Crystal	Space group	System	Functional	Remark	Result	measured
Ag3PO4	R3c	-	r2SCAN meta-GGA	-	volume 13.7 Å³ per atom	Ag3PO4 (P-43n): volume = 13.68 Å³/atom (diffraction)
pyrite-type germanium oxide	-	-	WC	-	formation energy -1.56 eV per atom	GeO2 (amorphous): formation enthalpy = -129.08 kcal/mol, or -1.8658 eV/atom
Cd5S2Se2Te	#44	-	PET-MAD-S 1.6 (machine-learned potential)	-	lowest optical phonon at the zone centre (negative if imaginary) 33.00 cm⁻¹; mean lattice thermal conductivity at 300 K 4.420 W/(m K); mean lattice thermal conductivity at 300 K with a single isotope of each element 4.486 W/(m K)	-
Al2CuSe3I	#8	at 4 GPa	GGA-PBEsol	-	calculated smallest direct gap 1.266 eV	-
SrNaSeCl	#160	-	PET-OMat-S (machine-learned potential)	-	shear modulus (Hill average) 5.18 GPa; Young's modulus (Hill average) 14.34 GPa; elastic constant C11 46.88 GPa; elastic constant C12 16.37 GPa; elastic constant C13 10.43 GPa; elastic constant C33 26.01 GPa	-
aluminum orthovanadate	#216	+2% biaxial strain in the (001) plane, other dimensions held	r2SCAN meta-GGA	-	energy relative to the unstrained cell 10.95 meV/atom; mean in-plane stress, positive in tension 4.032 GPa	-
SrHOI	#186	at 3 GPa	GGA-PBEsol	-	lowest optical phonon at the zone centre (negative if imaginary) 31.99 cm⁻¹; mean electronic relative permittivity 3.788; long-wavelength refractive index (mean over directions) 1.946; birefringence (extraordinary less ordinary index) -0.025	-
W2YCsO8	#164	-	SG4	doubtful	hole mass (harmonic mean over directions) 3.577 m_e	-
BaZnS2O8	R-3	-	RPA@r²SCAN	-	formation energy -2.02 eV per atom	-
Ga2Pd2ScLa	#164	-	GGA-PBEsol	-	bulk modulus 95 GPa	-
Pd2Ga3	P-3m1	-	SG4	-	calculated band gap 0.00 eV	-
PtTa3	#223	-	r2SCAN meta-GGA	-	volume 17.3 Å³ per atom	-
GaTiSi	#63	+2.4% biaxial strain in the (001) plane	r2SCAN meta-GGA	-	longest distance from Ga to its first shell of neighbours 3.209 Å; strain normal to the (001) plane -1.588 %	-
ZrRuSn	P-62m	on the lattice of ZrRuAl	GGA-PBEsol	-	density of states within about 0.2 eV of the Fermi level 0.652 states/eV per atom; spin polarisation near the Fermi level 6.16 %; largest spin moment on one atom 0.185 μB	-
silicon dioxide	#182	+0.8% uniaxial strain along [0001]	r2SCAN meta-GGA	-	energy relative to the unstrained cell 0.715 meV/atom; uniaxial stress, positive in tension 1.841 GPa	-
Y2Si	#63	-	HSE06 hybrid DFT	-	calculated band gap 0.00 eV	-
MoNbN	#129	+2% biaxial strain in the (001) plane	MACE-MPA-0 (machine-learned potential)	-	energy relative to the unstrained cell 13.84 meV/atom; mean in-plane stress, positive in tension 8.466 GPa	-
HgBe2MgTe4	#111	-	r2SCAN meta-GGA	doubtful	electron effective mass 0.15 electron masses	-
AlNi4Sb	F-43m	-	GGA-PBEsol	-	longitudinal speed of sound in a polycrystal 5.347 km/s; transverse speed of sound in a polycrystal 2.522 km/s; elastic Debye temperature 362.1 K	-
Sn3Zn3Te5Se	Cm	-	vdW-DF2	-	volume 37.2 Å³ per atom	-
Cu2HfP2	P-3m1	at 2 GPa	HSE12s	-	density of states within about 0.2 eV of the Fermi level 0.074 states/eV per atom	-
AlScCs2Te4	#5	-	r2SCAN meta-GGA	doubtful	electron effective mass 1.91 electron masses	-
MgGe4O9	#5	-	rigid-ion Morse (force field)	-	volume 12.7 Å³ per atom	-
AlNiCoMn	#216	-	GGA-PBEsol	-	magnetic moment 1.20 μB per atom	AlNiCoMn (alloy, Pm-3m): saturation moment per atom = 1.175 μB (5 K, magnetisation isotherm to 50 kOe)